Computed values

Compound; Space group; Case; Theory; Remark; Heat of formation [eV per atom]; experiment
Hf₂ZrSnH₈; R3̄m, No. 166; 1 + 1 superlattice; AM05; doubtful: it includes the strain energy of another functional's geometry; -0.25; -
Y2In; P63/mmc; -; SevenNet-0 (machine-learned potential); -; -0.41; -
Pb₂GeSn; P3m1, No. 156; -; DFT (PBEsol); doubtful: it includes the strain energy of another functional's geometry; 0.25; -
CdZnSeTe; Pmm2, No. 25; -; DFT (PBEsol); -; -0.48; -
InAl₂As₂P; P3m1, No. 156; -; LAK; doubtful: it includes the strain energy of another functional's geometry; -0.55; -
CuAgPdSn; Pm, No. 6; 1 + 1 superlattice; DFT (PBEsol); -; -0.20; -
B-alpha CsSnI₃; -; -; LAK; doubtful: it includes the strain energy of another functional's geometry; -1.17; -
W₄S₄Se₃Te; Pm, No. 6; -; r2SCAN+D3(BJ); -; -0.71; -
HfZrW₂N₄; P6̄m2, No. 187; 1 + 1 superlattice; DFT (PBEsol); -; -1.10; -
SnMgSiGeN₄; Pm, No. 6; 2 + 2 superlattice; PET-OMAD-S (machine-learned potential); -; -0.50; -
Ru₂IrNi; I4/mmm, No. 139; -; DFT-LDA; doubtful: it includes the strain energy of another functional's geometry; 0.13; -
MnAs; Pnma, No. 62; -; WC; doubtful: it includes the strain energy of another functional's geometry; -0.26; MnAs (P63/mmc): formation enthalpy -59.9 kJ/mol (powder)
AgInTe₂ chalcopyrite; -; -; DFT (PBE); doubtful: it includes the strain energy of another functional's geometry; -0.23; formation enthalpy -115 kJ/mol, or -0.298 eV per atom (at 298 K, by electromotive force measurements)
TaSnS₄; P2/m, No. 10; -; PBE+D3(BJ); -; -0.79; -
WMo₃; P4/mmm, No. 123; -; r2SCAN meta-GGA; -; 0.00; -
LaThZn₄; Pmmm, No. 47; 1 + 1 superlattice; r2SCAN meta-GGA; -; -0.33; -